Simulation summary

At the PBEsol level, hexagonal Ba₃In [P6₃/m] shows a bulk elastic modulus of 13 GPa. At the r2SCAN+rVV10 level, Ga2Te2Se [Cc] shows a bulk elastic modulus of 30 GPa. In the lab, Ga2Te2Se (defect zincblende, aperiodic 2D vacancy structures, F-43m) shows a bulk modulus of 38 GPa (powder, 300 K, high-pressure X-ray diffraction in diamond anvil cell). At the r²SCAN level, K2NaGaAs2 [Ibam] shows a bulk elastic modulus of 24 GPa. At the r²SCAN level, triclinic FeGe₃ [P1̄] shows a bulk elastic modulus of 79 GPa. At the r2SCAN+rVV10 level, TaTeS [P21/m] shows a bulk elastic modulus of 41 GPa. At the r²SCAN level, rhombohedral Ta₂Nb₂C₃ [R3̄m] shows a bulk elastic modulus of 281 GPa. According to r²SCAN, Hf8Ni4N [Imma] has a bulk elastic modulus of 149 GPa. At the r²SCAN level, tetragonal CuCd₂BS₄ [I4̄] shows a bulk elastic modulus of 83 GPa. According to r²SCAN, tetragonal Cd₂OS [I4̄2d] has a bulk elastic modulus of 81 GPa. At the r²SCAN level, hexagonal Nb₂Mn₃Al [P6₃/mmc] shows a bulk elastic modulus of 113 GPa. According to r²SCAN, tetragonal ordered MgSn₀.₅Si₀.₅N₂ [I4̄2m] has a bulk elastic modulus of 164 GPa. At the r²SCAN level, Sc3GeTe2 [Fddd] shows a bulk elastic modulus of 70 GPa. At the r2SCAN+rVV10 level, tetragonal BaZnPF [P4/nmm] shows a bulk elastic modulus of 63 GPa. At the r²SCAN level, BaAl4O7 [Pnma] shows a bulk elastic modulus of 39 GPa. According to r²SCAN, Y4MnS7 [Cm] has a bulk elastic modulus of 77 GPa. At the r²SCAN level, cubic Laves phase HfCo₂ shows a bulk elastic modulus of 184 GPa. Experimentally, it has a bulk modulus of 167 GPa.